First-principles data

Al$_{5}$Ti$_{3}$ (No. 47), ε$_{biax}$ = +3% in the (001) plane by rSCAN => D(E) averaged from about 0.2 eV below to about 0.2 eV above E$_{F}$ 0.548 states/eV per atom
SrAl2PbO6 (P4/mmm), at 8 GPa by PW91 => D(E) averaged from about 0.2 eV below to about 0.2 eV above E$_{F}$ 0.577 states/eV per atom
C$_{3}$GeSi$_{4}$ (No. 215), ε$_{biax}$ = -1% in the (110) plane by PBE (remark: doubtful) => D(E) averaged from about 0.2 eV below to about 0.2 eV above E$_{F}$ 0.116 states/eV per atom
Li2ScTaS4 (P2/m), +3% uniaxial strain along [010] by optB88-vdW => D(E) averaged from about 0.2 eV below to about 0.2 eV above E$_{F}$ 0.379 states/eV per atom
Ca$_{2}$CuFeO$_{4}$ (No. 123), ε$_{biax}$ = +3.6% in the (001) plane by RPBE => D(E) averaged from about 0.2 eV below to about 0.2 eV above E$_{F}$ 0.220 states/eV per atom, spin polarization near the Fermi level -36.34 %, largest on-site spin moment 3.191 μB
CN$_{4}$Nb$_{3}$Zr$_{2}$ (No. 71), ε$_{biax}$ = -3% in the (001) plane by PBEsol (remark: doubtful: the k-mesh, or the interpolation on it, may be too coarse) => D(E) averaged from about 0.2 eV below to about 0.2 eV above E$_{F}$ 0.375 states/eV per atom
C$_{2}$Mn$_{6}$PtRu (No. 123), in the Mn$_{6}$RuPtN$_{2}$ lattice by PBEsol (remark: doubtful) => D(E) averaged from about 0.2 eV below to about 0.2 eV above E$_{F}$ 0.735 states/eV per atom, spin polarization near the Fermi level 11.17 %, largest on-site spin moment 2.963 μB
As$_{3}$BiGa$_{4}$ (No. 25), ε$_{biax}$ = +1.5% in the (001) plane by PBE+D3(BJ) => D(E) averaged from about 0.2 eV below to about 0.2 eV above E$_{F}$ 0.014 states/eV per atom
CoRu$_{3}$ (No. 166), in the CoCu$_{3}$ lattice by PBE => D(E) averaged from about 0.2 eV below to about 0.2 eV above E$_{F}$ 1.186 states/eV per atom, Fermi-surface average of v$_{F}$ 4.719 10⁵ m/s
P5I2 (R-3m) by PBE => D(E) averaged from about 0.2 eV below to about 0.2 eV above E$_{F}$ 0.334 states/eV per atom
N$_{3}$NbTi$_{2}$ (No. 164), uniaxial strain ∥ [0001]: -1.5% by PBE => D(E) averaged from about 0.2 eV below to about 0.2 eV above E$_{F}$ 0.448 states/eV per atom, ΔE vs. the undeformed cell 2.450 meV per atom, uniaxial normal stress (compression negative) -5.009 GPa
CoTa (No. 221) by PBEsol (remark: not the ground state; doubtful) => D(E) averaged from about 0.2 eV below to about 0.2 eV above E$_{F}$ 1.479 states/eV per atom, spin polarization near the Fermi level -11.70 %
Th2Tl (I4/mcm) by r2SCAN => D(E) averaged from about 0.2 eV below to about 0.2 eV above E$_{F}$ 0.995 states/eV per atom
Pt$_{2}$Si$_{2}$Th (No. 139), ε$_{biax}$ = -3.6% in the (100) plane by r2SCAN => D(E) averaged from about 0.2 eV below to about 0.2 eV above E$_{F}$ 0.413 states/eV per atom, ΔE vs. the undeformed cell 47.23 meV per atom, ⟨σ$_{∥}$⟩ (tension positive) -12.32 GPa
rock-salt ZrN (Fm-3m) by WC => D(E) averaged from about 0.2 eV below to about 0.2 eV above E$_{F}$ 0.327 states/eV per atom, Fermi-surface average of v$_{F}$ 10.35 10⁵ m/s
AuCo$_{3}$In$_{4}$ (No. 156) by PBEsol => D(E) averaged from about 0.2 eV below to about 0.2 eV above E$_{F}$ 0.891 states/eV per atom, spin polarization near the Fermi level -54.72 %, largest on-site spin moment 1.652 μB
Co$_{2}$NiSi$_{6}$ (No. 164), uniaxial strain ∥ [0001]: -1.2% by PBE => D(E) averaged from about 0.2 eV below to about 0.2 eV above E$_{F}$ 0.235 states/eV per atom, ΔE vs. the undeformed cell 1.697 meV per atom, uniaxial normal stress (compression negative) -3.071 GPa
Fe$_{2}$HfO$_{6}$Sr (No. 155) by LDA => D(E) averaged from about 0.2 eV below to about 0.2 eV above E$_{F}$ 0.610 states/eV per atom, spin polarization near the Fermi level -40.04 %, largest on-site spin moment 2.974 μB
AsClCuSc (No. 160), in the CuAlAsCl lattice by PBE+D3(BJ) => D(E) averaged from about 0.2 eV below to about 0.2 eV above E$_{F}$ 0.709 states/eV per atom
FeMnNi$_{2}$ (No. 12) by PBE (remark: not the ground state) => D(E) averaged from about 0.2 eV below to about 0.2 eV above E$_{F}$ 1.510 states/eV per atom, Fermi-surface average of v$_{F}$ 2.184 10⁵ m/s, spin polarization near the Fermi level 6.35 %, largest on-site spin moment 2.136 μB
C$_{4}$NbTa$_{3}$ (No. 65) by r2SCAN+rVV10 => D(E) averaged from about 0.2 eV below to about 0.2 eV above E$_{F}$ 0.312 states/eV per atom
B2 AlRu (No. 221) by PBE => D(E) averaged from about 0.2 eV below to about 0.2 eV above E$_{F}$ 0.829 states/eV per atom, G$_{Hill}$ 107.9 GPa, E$_{VRH}$ 275.0 GPa, elastic stiffness coefficient c$_{11}$ 316.0 GPa, elastic stiffness coefficient c$_{12}$ 146.1 GPa, elastic stiffness coefficient c$_{44}$ 126.7 GPa; vs experiment: shear modulus = 106 GPa (polycrystal, experimental column of Table 8), Young's modulus = 271 GPa (polycrystal, experimental column of Table 8)
BiO$_{3}$Ti (No. 160) by PBE => D(E) averaged from about 0.2 eV below to about 0.2 eV above E$_{F}$ 0.598 states/eV per atom
CaNb$_{2}$O$_{6}$Ta (No. 38), in the SrTaNb$_{2}$O$_{6}$ lattice by PBE => D(E) averaged from about 0.2 eV below to about 0.2 eV above E$_{F}$ 0.289 states/eV per atom
ZrAl (R-3m), on the lattice of TiAl by PBE => D(E) averaged from about 0.2 eV below to about 0.2 eV above E$_{F}$ 0.815 states/eV per atom, Fermi-surface average of v$_{F}$ 5.037 10⁵ m/s
HfN$_{4}$NbTi$_{2}$ (No. 25), 4.5 GPa by PBEsol => D(E) averaged from about 0.2 eV below to about 0.2 eV above E$_{F}$ 0.375 states/eV per atom
Ag$_{2}$PSe (No. 166), 7.5 GPa by PBEsol => D(E) averaged from about 0.2 eV below to about 0.2 eV above E$_{F}$ 0.463 states/eV per atom, Fermi-surface average of v$_{F}$ 7.705 10⁵ m/s
VTi2Si6 (Fmmm), on the lattice of VW2Si6 by PBE => D(E) averaged from about 0.2 eV below to about 0.2 eV above E$_{F}$ 0.642 states/eV per atom
CSi$_{3}$ (No. 156), ε$_{biax}$ = -1.2% in the (0001) plane by r2SCAN => D(E) averaged from about 0.2 eV below to about 0.2 eV above E$_{F}$ 0.164 states/eV per atom, ΔE vs. the undeformed cell 3.614 meV per atom, ⟨σ$_{∥}$⟩ (tension positive) -3.037 GPa
Al$_{2}$CGeMg (No. 156), uniaxial strain ∥ [0001]: +2.4%, transverse dimensions constant by SCAN => D(E) averaged from about 0.2 eV below to about 0.2 eV above E$_{F}$ 0.155 states/eV per atom
Au$_{2}$Hf (No. 139) by PBE => D(E) averaged from about 0.2 eV below to about 0.2 eV above E$_{F}$ 0.516 states/eV per atom, Fermi-surface average of v$_{F}$ 3.069 10⁵ m/s
Mo$_{2}$NbZr (No. 10) by PBEsol => D(E) averaged from about 0.2 eV below to about 0.2 eV above E$_{F}$ 1.069 states/eV per atom